Simulation summary

DFT-PBEsol run on Nb2MoNi in P4/mmm finished: elastic stiffness c13 = 144.5 GPa, elastic stiffness c33 = 328.4 GPa, elastic stiffness c44 = 50.01 GPa, ν_VRH = 0.366, speed of sound (longitudinal, polycrystalline) = 5.679 km/s, polycrystalline transverse sound velocity = 2.608 km/s
MACE-MPA-0 (machine-learned potential) run on trigonal Sn₃Si₄C₅ in No. 156 finished: minimum optical phonon frequency ω_min at the Γ point (imaginary modes negative) = 29.75 cm⁻¹
r²SCAN+D3(BJ) run on ZrTeS2 in Pm finished: unit-cell parameter a = 5.482 angstrom, unit-cell edge length b = 3.758 angstrom, cell parameter along the c axis = 9.410 angstrom, theoretical density = 4.887 g/cm³, average nearest-neighbor distance ⟨dNN⟩ = 2.479 angstrom, cell angle beta (conventional cell) = 97.33 °
r²SCAN+D3(BJ) run on monoclinic C₈H₄Cl₂N₂ in No. 15, under 4 GPa finished: unit-cell parameter a = 3.490 angstrom, unit-cell edge length b = 18.18 angstrom, cell parameter along the c axis = 10.07 angstrom, theoretical density = 2.072 g/cm³, average nearest-neighbor distance ⟨dNN⟩ = 1.247 angstrom, shortest C–X distance (X in the first shell) = 1.079 angstrom [experiment: C8H4Cl2N2 (C2/c): a = 3.828, b = 18.905, c = 10.887 Å (120 K, X-ray diffraction, on the paper's own axes)]
r²SCAN+rVV10 run on monoclinic K₃LuH₂F₄ in No. 12 finished: formation energy from the elements = -2.53 eV/atom
DFT-r2SCAN run on orthorhombic barium copper oxide (Ba₂CuO₃) in No. 71, uniaxially strained by +2.4% along [010] finished: cell volume per atom = 17.2 Å³/atom
DFT-HSE06 run on tetragonal ordered ZrTa₁.₅Nb₀.₅N in No. 99, -0.8% (001) biaxial strain finished: calculated bandgap = 0.00 eV
WC run on tetragonal Mn₂AgAl₃ intermetallic in No. 123, uniaxially strained by -4.5% along [001] finished: total magnetic moment per atom = 0.62 Bohr magnetons per atom
DFT-r2SCAN run on monoclinic Al₄InGaP₄As₂ in No. 8, uniaxially strained by +4.5% along [001] finished: longest Al–neighbour distance in the first coordination sphere = 2.531 angstrom, average strain perpendicular to the loading direction = -1.033 %
HSE06+BSE run on cubic ordered Sr₀.₅Ca₀.₅Y₂O₄ in No. 216, -2.4% biaxial strain parallel to (001), zero out-of-plane strain finished: refractive index n at 589 nm with electron-hole interaction = 1.985
DFT (LDA) run on Hf2NiSi2 in C2/m, +1.2% biaxial strain in the (001) plane finished: N(E) within ~0.2 eV of EF = 0.525 states/eV per atom
DFT-HSE06 run on monoclinic ordered KGeBr₂I₀.₅Cl₀.₅ in No. 6 (remark: doubtful: it includes the strain energy of another functional's geometry) finished: formation energy from the elements = -1.15 eV/atom